Simulation summary

## Lu2InSi2 [Immm], at the lattice parameters of Lu2AlSi2
HSEsol+SOC results
density of states N(E) averaged over approximately EF ± 0.2 eV: 0.285 states/eV per atom

## Zr3Sc3Rh4In6 [Amm2]
MACE-MPA-0 (machine-learned potential) results
average volume per atom: 20.1 Å³/atom

## InCu2SnBi [C2/m], on the lattice of InAu2SnBi
r2SCAN+SOC results
density of states N(E) averaged over approximately EF ± 0.2 eV: 0.403 states/eV per atom

## copper(II) metasilicate [Pmma], under biaxial strain of -2.4% in the (001) plane
r2SCAN+D3(BJ) results
remark: not the ground state
net magnetization: 0.20 Bohr magnetons per atom

## Zr4IrRh3As4 [P-43m]
PBEsol results
harmonic mean of the directional hole effective masses: 0.347 m0
Hill-averaged shear modulus GH: 64.06 GPa
Young's modulus (Voigt–Reuss–Hill average): 170.2 GPa
elastic stiffness constant C11: 233.7 GPa
elastic stiffness constant C12: 131.7 GPa

## joséite-B (Bi4Te2S)
HSE06+D3(BJ) results
ΔEf: -0.25 eV/atom

## B2PSb [R3m]
r2SCAN results
elastic stiffness constant C33: 327.4 GPa
elastic stiffness constant C44: 104.5 GPa
polycrystalline Poisson's ratio ν (Hill average): 0.154
estimated Vickers hardness (empirical correlation): 17.36 GPa
polycrystalline longitudinal sound velocity: 7.592 km s⁻¹
transverse elastic wave velocity in the polycrystal: 4.855 km s⁻¹

## Y4SiGeTe2 [P2/m]
r2SCAN results
lattice parameter a: 7.343 Å
lattice parameter b: 4.239 Å
lattice parameter c: 7.520 Å
ρ_calc: 5.338 g/cm3
average nearest-neighbor distance: 2.962 Å

## Tl2SCl4Br2 [I4/mmm]
r2SCAN results
compression modulus: 20 GPa

## LaAuZn2Si [Imm2]
r2SCAN results
d_max from Au to its first coordination shell: 2.612 Å

## Cd3Sn2S2Te3 [R3m]
r2SCAN results
density of states N(E) averaged over approximately EF ± 0.2 eV: 0.129 states/eV per atom

## W6CoPtNi4 [Amm2], under biaxial strain of -3% in the (100) plane
OFR2 results
density of states N(E) averaged over approximately EF ± 0.4 eV: 0.794 states/eV per atom
strain energy Es: 49.98 meV/atom
mean in-plane normal stress in the tension-positive convention: -20.44 GPa

## Zr4MoGa [P4/mcc]
PBEsol results
elastic stiffness constant C33: 171.2 GPa
elastic stiffness constant C44: 45.41 GPa
polycrystalline Poisson's ratio ν (Hill average): 0.367
polycrystalline longitudinal sound velocity: 4.804 km s⁻¹
transverse elastic wave velocity in the polycrystal: 2.204 km s⁻¹
Debye temperature (elastic): 272.3 K

## KAlSeTe [P2221]
PET-OMat-S (machine-learned potential) results
Γ-point frequency of the computational cell's topmost phonon branch: 365.8 1/cm
E − E(I212121 ordering): -3.983 meV/atom

## rock-salt GaTe [Fm-3m], -0.5% uniaxial strain along [110]
LAK results
average volume per atom: 26.8 Å³/atom
experimental value: unstrained GaTe (C2/m): volume 29.94 Å³/atom (diffraction)

## PbMgS2 [P3m1], external pressure of 8 GPa
PBEsol results
electron effective mass m*: 0.46 m0

## D03 triiron aluminide, uniaxial strain ∥ [110]: -0.75%
HSE06 results
net magnetization: 1.99 Bohr magnetons per atom
experimental value: unstrained Fe3Al (Fm-3m): saturation moment per atom 1.3 μB

## La3Ta2N5O2 [I4/mmm]
SCAN results
remark: doubtful: it includes the strain energy of another functional's geometry
ΔEf: -2.19 eV/atom

## alpha-trizinc diphosphide [P42/nmc], under biaxial strain of -3% in the (001) plane
evGW0@r2SCAN results
calculated band gap Eg: 0.81 eV
experimental value: unstrained Zn3P2 (P42/nmc): band gap 1.5 eV

## ScPd5Sb [P4/mmm]
r2SCAN results
lattice parameter a: 4.054 Å
lattice parameter c: 7.298 Å
ρ_calc: 9.673 g/cm3
average nearest-neighbor distance: 2.697 Å

## ScNi2Cd [Fm-3m], on the lattice of ScPd2Cd
TM results
calculated band gap Eg: 0.00 eV

## Na2Sb2TeSe3 [P1]
HSE06 results
ΔEf: -0.65 eV/atom

## scheelite-type BaWO4 [I41/a], -0.75% biaxial strain in the (001) plane
PBEsol results
calculated band gap Eg: 4.67 eV

## TaW5Mo [Fmm2]
EAM (force field) results
average volume per atom: 16.1 Å³/atom

## RuCoNi2Si8 [R-3m]
LDA results
calculated band gap Eg: 0.00 eV

## GaAl4As4Sb [Imm2]
MACE-MPA-0 (machine-learned potential) results
compression modulus: 72 GPa

## PbZn4Se5 [I-4m2]
MS2 results
electron effective mass m*: 0.48 m0

## Cs2PbF2Br4 [I4/mmm]
HSE06 results
remark: doubtful
harmonic mean of the directional hole effective masses: 1.157 m0

## Ruddlesden-Popper distrontium titanate
vdW-DF-cx results
harmonic mean of the directional hole effective masses: 1.447 m0

## Fe2WCSn [P4/mmm], under biaxial strain of -1% in the (001) plane
r2SCAN+rVV10 results
density of states N(E) averaged over approximately EF ± 0.2 eV: 0.536 states/eV per atom
spin polarization ratio near the Fermi energy: -66.69 %
largest local magnetic moment (spin contribution): 2.180 μB
orbital magnetic moment μL of the most magnetic species: 0.077 μB
strain energy Es: 4.020 meV/atom
mean in-plane normal stress in the tension-positive convention: -4.913 GPa

## Mn2InTaO6 [R3]
HISS results
net magnetization: 0.00 Bohr magnetons per atom

## Co2AlSn [Cmcm]
PET-OMat-S (machine-learned potential) results
average volume per atom: 13.7 Å³/atom